Computed values

Compound & Symmetry & Method & Volume [A^3/atom] & expt. \\
\hline
MgMnSi$_{2}$ & Pnma & r2SCAN & 14.4 & - \\
Ag$_{5}$Pb$_{2}$O$_{6}$ & C2/m & r2SCAN & 16.7 & Ag5Pb2O6 (P-31m): volume 15.13 Å³/atom (diffraction) \\
NaMnF$_{4}$ & P2$_{1}$/c & r2SCAN+rVV10 & 12.6 & volume 12.81 Å³/atom (diffraction) \\
Rb$_{2}$ZrSe$_{6}$ & P3 & r2SCAN+rVV10 & 28.7 & - \\
SrReO$_{3}$ & Pm$\bar{3}$m & r2SCAN & 12.6 & - \\
Li$_{2}$ZnO$_{2}$ & I$\bar{4}$2d & r2SCAN & 10.3 & - \\
Rb$_{2}$Tl$_{4}$O$_{7}$ & P$\bar{3}$1m & r2SCAN & 17.3 & - \\
BiMnO3 & R3c & r2SCAN & 12.3 & - \\
LiScSi$_{2}$O$_{6}$ & Pbcn & r2SCAN & 11.1 & LiScSi2O6 (C2/c): volume 11.02 Å³/atom (diffraction) \\
NaTlTeCl$_{6}$ & P312 & r2SCAN+rVV10 & 30.6 & - \\
Yb$_{2}$FeP$_{2}$ & P6$_{3}$/mmc & r2SCAN & 19.4 & - \\
K$_{4}$Se$_{3}$ & R$\bar{3}$m & r2SCAN+rVV10 & 34.1 & - \\
NaMn$_{3}$Fe$_{2}$S$_{6}$ & C2 & r2SCAN & 21.3 & - \\
Sr$_{2}$Cr$_{2}$N$_{5}$ & C2/c & r2SCAN & 14.4 & - \\
CsAu & P2$_{1}$3 & r2SCAN & 40.8 & CsAu (Pm-3m): volume 38.71 Å³/atom (diffraction) \\
KMnH$_{3}$ & P6$_{3}$/mmc & r2SCAN & 14.5 & - \\
SrIrPtSnSi & P4/nmm & r2SCAN & 19.8 & - \\
PbCuF4 & R-3 & PBE & 17.5 & - \\
TlI$_{3}$ & Pmma & r2SCAN+rVV10 & 40.6 & - \\
ZnCoMnO$_{3}$ & Cc & r2SCAN+U & 12.3 & - \\
LuIrSn & F$\bar{4}$3m & r2SCAN & 22.6 & - \\
LiSr$_{2}$Mg & Fm$\bar{3}$m & r2SCAN & 37.8 & - \\
Ti$_{3}$Pt$_{4}$Sb$_{4}$ & I$\bar{4}$2m & r2SCAN & 21.3 & - \\
VMnB & P$\bar{6}$2m & PBE & 9.6 & - \\